First-principles data

Ni3PtCoFeV2 (No. 44) by PBEsol => electronic DOS in a window of about ±0.4 eV centered on the Fermi energy 0.977 states/eV per atom, spin polarization ratio near the Fermi energy -17.33 %, largest single-site spin moment (m_max) 2.738 μB, V2Fe2PtNi3–V2Co2PtNi3 mixing energy (I4mm endmembers as reference) -14.91 meV atom⁻¹
TaSi2 (No. 153), Pt on the Si site (PtSi), 1 out of 18 by HSE06 => electronic DOS in a window of about ±0.4 eV centered on the Fermi energy 0.243 states/eV per atom
Au3Cu4CoRu (No. 44) by HSE06 => electronic DOS in a window of about ±0.4 eV centered on the Fermi energy 0.302 states/eV per atom, spin polarization ratio near the Fermi energy -31.48 %, largest single-site spin moment (m_max) 2.296 μB
NbHf2Te6, neutral missing Te atom (VTe) (next to 1 Hf and 2 Nb) in a sheet, 27-atom host supercell by optB88-vdW => electronic DOS in a window of about ±0.4 eV centered on the Fermi energy 0.432 states/eV per atom
PdCu2SiTe4 (No. 121), neutral missing Si atom (VSi), 32-atom host supercell by vdW-DF-cx => electronic DOS in a window of about ±0.4 eV centered on the Fermi energy 0.627 states/eV per atom
Al2Y3 (No. 127) by mBEEF => electronic DOS in a window of about ±0.4 eV centered on the Fermi energy 0.970 states/eV per atom
Al6PdCa (No. 123), In on the Pd site (InPd), 1 out of 4 by HSE06 => electronic DOS in a window of about ±0.4 eV centered on the Fermi energy 0.218 states/eV per atom
γ′-Ni3Al (Pm-3m) by BEEF-vdW => electronic DOS in a window of about ±0.4 eV centered on the Fermi energy 0.943 states/eV per atom, spin polarization ratio near the Fermi energy -29.94 %, largest single-site spin moment (m_max) 0.259 μB [observed: ordered moment 0.075 μB (cubic Cu3Au type (L1_2), for Ni, magnetisation)]